Computed values

Al2 As1 Sb1 (#115), Hg-for-Al substitution (Hg_Al), with 25% mercury by PBEsol => c-axis lattice parameter 6.276 angstrom, average distance from the dopant site to its 4 nearest neighbors 2.734 angstrom, volumetric strain based on volume per atom 2.588 %
Ga1 Ge1 Te1, neutral antisite Ge on the Te sublattice (Ge_Te) in a sheet, 24-site supercell by PBE => geometric thickness (center to center of the outermost atoms) 8.309 angstrom, average outward displacement of the defect's nearest neighbors -0.032 angstrom, greatest distance moved by any host atom 0.043 angstrom
Na3AgS2 (Ibam), neutral S-on-Ag antisite, 24-atom cell, from the pure elements by MACE-MPA-0+D3(BJ) (machine-learned potential) => formation energy E_f 0.51 eV
Hf1 O8 Ti2 V1 (#6) by PBE+U (remark: doubtful: it includes the strain energy of another functional's geometry) => alloy formation enthalpy from the Pmn21 parent compounds TiVO₄ and TiHfO₄ 3.031 meV/atom
Si2 Sr1 (#212) by PET-OMat-S (machine-learned potential) => average volume per atom 23.5 Å^3/atom [measured: volume 23.26 Å³/atom (diffraction)]
Ga2TeS, sheet by r2SCAN => lattice parameter a 3.871 angstrom, cell length b 6.626 angstrom, average nearest-neighbor distance 2.427 angstrom, geometric thickness (center to center of the outermost atoms) 5.119 angstrom, average nearest-neighbor distance around Te (CN = 3) 2.642 angstrom
Al2 As1 P1 (#160), (11-20) facet, 5.9 Å thick film by HSE06 => ionization energy 5.91 eV
Cd1 Pb1 Se1 Te1 (#160), (11-20) facet, 6.4 Å thick film by LDA => ionization energy 5.14 eV
Ag1 O3 Ta1 (#167) by MACE-MPA-0 (machine-learned potential) => E_form -2.15 eV per atom
Cr2 Mo1 Si6 (#21), (001) facet, 19.3 Å thick film by r2SCAN (remark: doubtful: it includes the strain energy of another functional's geometry) => surface formation energy 2.01 J m⁻²
Cd5 S3 Se2 (#160), Cl-for-S substitution (Cl_S) (site 1 of 3), with 16.7% chlorine by PBE+D2 (remark: doubtful) => total spin magnetic moment of the cell 0.167 μ_B, highest spin moment of any atom 0.026 μ_B
Ge2Bi2Se5 (P-3m1) by rev-vdW-DF2 => average volume per atom 26.1 Å^3/atom
Sb2 Te3 (#166), two-dimensional crystal, 3-layer-thick film by PBE+D3(BJ) => average nearest-neighbor distance 3.030 angstrom, geometric thickness (center to center of the outermost atoms) 27.42 angstrom, mean interlayer spacing ⟨d⟩ 10.03 angstrom
alpha-SnO (P4/nmm), sheet, 3 layers by r2SCAN+rVV10 => ionization energy 4.41 eV [measured: SnO (P4/nmm): ionisation energy 4.65 eV (film, p-type, measured in air, photoelectron spectroscopy in air)]
Pt3 S1 Se4 Te1, two-dimensional crystal by rev-vdW-DF2 (remark: doubtful) => ionization energy 5.60 eV
Fe1 S4 Ti2 (#12), (001) facet, 5.0 Å thick film by PBEsol (remark: doubtful) => work function φ 5.10 eV
Li1 P1 Se3 Te1 Zn1 (#1) by HSEsol (remark: doubtful: it includes the strain energy of another functional's geometry) => alloy formation enthalpy from the I-4 parent compounds LiZnPTe₄ and LiZnPSe₄ 5.795 meV/atom
ZnS (R3m), (11-20) surface, 7.7 Å film by PBE => calculated bandgap 2.54 eV [measured: bulk ZnS (sphalerite, F-43m): band gap 3.6 eV (at Γ)]
Cl1 Cs6 I1 O2 (#187), (11-20) facet, 12.2 Å thick film by PBE => calculated minimum direct band gap 1.071 eV
anatase-type ZrO₂, (001) facet, 5.4 Å thick film by PBE => surface formation energy 1.09 J m⁻² [measured: ZrO2 (monoclinic, P21/c): mean surface energy 3.4 J/m² (surface enthalpy, anhydrous surface, averaged over facets, calorimetry on nanoparticles)]
Bi2 O2 S1 (#139), P-for-O substitution (P_O), sublattice concentration 1/10 by PBEsol => substitution energy 5.44 eV
Pb1 S1 (#186), (11-20) facet, 6.2 Å thick film by PET-OMat-S (machine-learned potential) => surface formation energy 0.39 J m⁻²
Mo3 S4 Te2, neutral S-site vacancy (V_S) (site 3 of 4) in a sheet, 27-site supercell by HSE06 (remark: doubtful) => ionization energy 4.65 eV
tolbachite (CuCl₂), two-dimensional crystal, 2-layer-thick film by r2SCAN+D3(BJ) => average nearest-neighbor distance 2.277 angstrom, geometric thickness (center to center of the outermost atoms) 8.490 angstrom, mean interlayer spacing ⟨d⟩ 5.766 angstrom
S3 Sb4 Se3 (#10), two-dimensional crystal, 1-layer-thick film by HSE06 => ionization energy 5.88 eV
Mo2 Nb1 Te8 W1 (#187) by rVV10 (remark: doubtful: the cell and its end members may not have kept one structure) => alloy formation enthalpy from the P-6m2 parent compounds WMoTe₄ and NbMoTe₄ 2.025 meV/atom
Al1 Mn2 Ta1 (#225), (110) facet, 8.4 Å thick film by PBEsol => magnetization M 0.75 Bohr magnetons per atom
fcc Pd, neutral lattice vacancy (V_Pd), 27-atom supercell, referenced to the pure elements by PBE => formation energy E_f 1.27 eV [measured: Pd (Fm-3m): vacancy formation energy 1.85 eV (by positron annihilation)]
TaN (P-62m), (10-10) surface, 7.6 Å film by PET-MAD-S 1.6 (machine-learned potential) => surface formation energy 2.87 J m⁻²
Cu4 Ga3 In1 O8 (#10), neutral antisite In on the Ga sublattice (In_Ga) (site 2 of 3), 32-atom supercell, referenced to the pure elements by r2SCAN+D3(BJ)-ATM => formation energy E_f 1.30 eV
C1 N1 Zr2 (#123), (110) facet, 4.7 Å thick film by PBE => surface formation energy 1.57 J m⁻²
Br1 O2 Pb1 Sb1 (#107) by MACE-MPA-0 (machine-learned potential) => average volume per atom 20.7 Å^3/atom